At the r²SCAN level, MgTi2O4 [Fd-3m] (at 10 GPa) shows a computed band gap of 0.00 eV.
At the r2SCAN+rVV10 level, MnFe2NiGe2 [P3m1] shows a computed band gap of 0.00 eV.
At the B3LYP level, CdZnO₂ [#26] ((010) in-plane biaxial strain of +0.75%) shows a computed band gap of 1.95 eV.
At the revTPSS level, AgTlB₄C₄ [#10] shows a computed band gap of 0.00 eV.
At the PBEsol level, LiInCl₂ [#123] (using the LiAgCl₂ cell parameters) shows a computed band gap of 0.96 eV.
At the PBEsol level, WMoO₆ [#25] (sheared by +2.25% between the [010] and [100] axes) shows a computed band gap of 0.17 eV.
According to RPBE, CrZrF₆ [#225] has a computed band gap of 0.00 eV.
At the r²SCAN level, Hf₂ZrTiSi₄ [#6] ((010) in-plane biaxial strain of -0.8%) shows a computed band gap of 0.00 eV.
According to HSE06@PBE, HfZrN2O [Cm] (+4.5% biaxial strain in the (010) plane) has a computed band gap of 2.97 eV.
According to HSE06@PBE, Ga₃AlO₆ [#8] (uniaxial [010] strain of +1%) has a computed band gap of 4.45 eV. In the lab, Al0.5Ga1.5O3 (alloy, monoclinic beta, C2/m) shows a band gap of 5.15 eV (film, XPS energy loss onset).
According to GW (G0W0@PBEsol), Al4Te2SeS [P3m1] (at 8 GPa) has a computed band gap of 0.96 eV.
According to PBE, TaNbRu₂ [#139] (under 10 GPa) has a computed band gap of 0.00 eV.